ReCrCaSrO6 (F-43m) was studied in SCAN (remark: doubtful), where its magnetic moment per atom equals 0.10 μB per atom.

Within GGA-PBE, the (110) ordered Ga0.5Al0.5N surface (P4/mmm) (8.3 Å film) is found to have a CBM depth below vacuum of 3.30 eV.

Within GGA-PBEsol, Ir substituting for Ni in CoNiSi4 (R-3m) (1 in 4) is found to have a substitution energy of 0.04 eV.

Within SevenNet-0 (machine-learned potential), Mo5WRe2 (P-4m2) is found to have a bulk modulus B0 of 321 GPa.

Measurements on TiMgO3 (R-3) find a formation enthalpy of -3.2672 eV/atom. ilmenite TiMgO3 was studied in r²SCAN, where its heat of formation equals -3.24 eV atom⁻¹.

The neutral V_N defect (site 1 of 2) in Ti2HfN3 (Immm) (30-atom cell, from the pure elements) was studied in GGA-PBE, where its ΔEf equals 2.60 eV.

In experiments on ZnS (P63mc), the volume is 19.81 Å³/atom (diffraction). 9R-ZnS was studied in PET-MAD-S 1.6 (machine-learned potential), where its cell volume per atom equals 19.6 Å^3/atom.

The neutral Li_i defect in ordered Si0.5Ge0.5 (P6_3mc) (32-atom cell, Si-rich) was studied in WC (remark: doubtful: it includes the strain energy of another functional's geometry), where its ΔEf equals 0.07 eV.

Within GGA-PBEsol, γ′-AlCo3 is found to have a cell volume per atom of 11.0 Å^3/atom.

The (001) surface of IrCoSi2 (P21) (13.9 Å film) was studied in revPBE (remark: doubtful: it includes the strain energy of another functional's geometry), where its E_surf equals 1.53 J/m2.

A neutral In vacancy (site 1 of 2) in ScIn2GaN4 (P3m1) (32-atom cell) was studied in GGA-PBEsol, where its total magnetization of the cell equals 2.996 μB and its max. atomic spin moment ms equals 0.499 μB.

the (111) Ag3Ti surface (Pm-3m) (9.4 Å film) was studied in LDA (VWN), where its electronic density of states near the Fermi level (within about 0.2 eV) equals 1.295 states/eV per atom, its spin polarisation of the electronic states near the Fermi level equals 51.73 % and its max. atomic spin moment ms equals 1.282 μB.

Zn2Mg2KAsO3 (Amm2) was studied in SevenNet-0 (machine-learned potential), where its bulk modulus B0 equals 58 GPa.

Within GGA-PBE, the (11-20) In3NAsSb surface (P3m1) (6.3 Å film) is found to have a mean nearest-neighbor separation of 2.454 Å, a distance between the top and bottom atomic planes of the slab of 5.317 Å and a separation of the closest pair of atoms of 2.111 Å.

Within GGA-PBE, HfSnSi2O8 (P-1) is found to have a CBM effective mass of 0.37 mₑ.

The (100) surface of TaNi3 (Pmmn) (8.5 Å film) was studied in GGA-PBEsol, where its electronic density of states near the Fermi level (within about 0.2 eV) equals 0.702 states/eV per atom.

Within r²SCAN, the (110) surface of Zn3SO2 (Cmc21) (10.2 Å film) is found to have an E_surf of 0.72 J/m2.

Within GGA-PBE, ordered Sc0.8In0.2N (Immm) is found to have a lattice parameter a of 3.230 Å, a lattice constant b of 4.559 Å and a c lattice constant of 16.09 Å.

TiSi (Cmmm) was studied in WC, where its electronic density of states near the Fermi level (within about 0.2 eV) equals 0.599 states/eV per atom.

Within HSE, the (11-20) AlGa2As3 surface (P3m1) (10.1 Å film) is found to have a CBM depth below vacuum of 4.14 eV.

Within r2SCAN+rVV10, the (110) CsCl-type AgSc surface (4.9 Å film) is found to have a vacuum work function of 3.74 eV.

the (0001) Ni2Co surface (P-3m1) (18.0 Å film) was studied in GGA-PBEsol, where its E_surf equals 2.20 J/m2.

the (001) NiPdSi2 surface (P2_1/m) (5.8 Å film) was studied in GGA-PBEsol, where its E_surf equals 1.91 J/m2.

Within GGA-PBE, the (010) GaZrSrSb surface (Amm2) (8.4 Å film) is found to have an E_surf of 1.02 J/m2.